{"formula": "SrHgSbH", "sg": "P3m1", "xc": "r2SCANh", "formation energy [eV per atom]": -0.59}
{"formula": "Hf2CoSbTe2", "sg": "R3m", "xc": "r2SCAN+rVV10", "calculated band gap [eV]": 0.33}
{"formula": "AlPt2Y", "sg": "R-3m", "xc": "DFT (PBE)", "formation energy [eV per atom]": -1.17}
{"formula": "BiSrBaS4", "sg": "Cm", "xc": "r2SCAN+rVV10", "calculated band gap [eV]": 0.00}
{"formula": "W2NaO6", "sg": "Immm", "xc": "r2SCAN+U", "remark": "the magnetic order is undecided", "largest atomic moment [μB]": 0.08, "magnetisation [T]": 0.03, "size of the spin polarisation at Fermi level [%]": 5, "lead of parallel spins over the best other order [meV per magnetic atom]": 3}
{"formula": "Fe3O4", "sg": "P21/m", "xc": "r2SCAN+U", "volume [Å³ per atom]": 11.0, "lab value": "Fe3O4 (Fd-3m): volume = 10.58 Å³/atom (diffraction)"}
{"formula": "Y3Sn", "sg": "Pm-3m", "xc": "r2SCAN meta-GGA", "density [g/cm³]": 5.56, "energy above competing phases [meV/atom]": 113, "cohesive energy [eV/atom]": 4.37, "states at Fermi level [per eV per atom]": 0.63}
{"formula": "Mo3Mn3O8", "sg": "R3m", "xc": "r2SCAN meta-GGA", "calculated least direct gap [eV]": 0.62}
{"formula": "Ba2BC3N3", "sg": "P-1", "xc": "r2SCAN meta-GGA", "formation energy [eV per atom]": -0.59}
{"formula": "Cr2BeO7", "sg": "P42/m", "xc": "r2SCAN+U", "volume [Å³ per atom]": 24.9}
{"formula": "V3Ca2O7", "sg": "P1", "xc": "r2SCAN+U", "formation energy [eV per atom]": -2.70}
{"formula": "Fe3CoLi4O8", "sg": "P1", "case": "transition: Curie", "xc": "r2SCAN meta-GGA", "energy of disordered spins above the order [meV per spin]": 166, "share of their size that disordered spins keep [%]": 102, "change of pressure as the spins disorder [GPa]": 1.8}
{"formula": "LiCsBr2", "sg": "P4/nmm", "xc": "r2SCAN meta-GGA", "formation energy [eV per atom]": -1.89}
{"formula": "SnMnO4", "sg": "P2/c", "xc": "a Pourbaix diagram (r2SCAN+U, with tabulated energies of ions and oxides)", "largest share of its atoms other than O and H that dissolve or leave as gas at pH 0 from 1.23 to 1.8 V [%]": 50, "volume of the solids with oxygen that it turns into where it is least stable at pH 0 from 1.23 to 1.8 V, over its own": 0.6, "largest driving force to decompose in water at pH 0 from 1.23 to 1.8 V [eV per atom]": 0.16}
{"formula": "LuTlTe2", "sg": "R3m", "xc": "HSE06 hybrid DFT", "calculated band gap [eV]": 0.99}
{"formula": "CoLaC", "sg": "P42/mmc", "xc": "DFT (PBEsol)", "density [g/cm³]": 6.97, "states at Fermi level [per eV per atom]": 0.65}
{"formula": "LiI", "sg": "P63/mmc", "xc": "HSE06 hybrid DFT", "calculated least direct gap [eV]": 5.39, "lab value": "LiI (Fm-3m): band gap = 6.0 eV"}
{"formula": "VNiTe2", "sg": "Pmna", "xc": "r2SCAN+rVV10", "largest atomic moment [μB]": 1.72, "magnetisation [T]": 0.00, "size of the spin polarisation at Fermi level [%]": 0.0, "lead of parallel spins over the best other order [meV per magnetic atom]": -48}
{"formula": "CdLaPO", "sg": "P4/nmm", "xc": "r2SCAN meta-GGA", "net magnetic moment [μB per atom]": 0.00}
{"formula": "Fe2CuNaS4", "sg": "I-42m", "xc": "r2SCAN meta-GGA", "largest atomic moment [μB]": 3.41, "magnetisation [T]": 0.00, "lead of parallel spins over the best other order [meV per magnetic atom]": -448}
{"formula": "BiSb", "sg": "R3m", "case": "orbitals: Bi Sb", "xc": "r2SCAN+D4", "calculated excess of a free layer's least direct gap over its band gap [eV]": 0.06, "depth of a free layer's highest filled level below the vacuum's [eV]": 4.66, "step in the vacuum level across a free layer [eV]": 0.64, "calculated excess of a free layer's band gap over the crystal's [eV]": 1.32, "net moment of a free layer [μB per nm²]": 0}
{"formula": "SbTeI", "sg": "C2/m", "xc": "G₀W₀@r2SCAN (with r2SCAN's spin-orbit coupling added)", "calculated least direct gap by G0W0 with spin-orbit coupling [eV]": 1.60, "calculated excess of the least direct gap over the band gap by G0W0 with spin-orbit coupling [eV]": 0.32}
{"formula": "InCo4Lu", "sg": "F-43m", "xc": "r2SCAN meta-GGA", "largest atomic moment [μB]": 1.83, "magnetisation [T]": 0.87, "size of the spin polarisation at Fermi level [%]": 57, "lab value": "saturation moment per atom = 0.5717 μB (single crystal, 5 K, SQUID magnetometry)"}
{"formula": "PdRuTc2", "sg": "P63/mmc", "xc": "r2SCAN meta-GGA", "volume [Å³ per atom]": 14.1}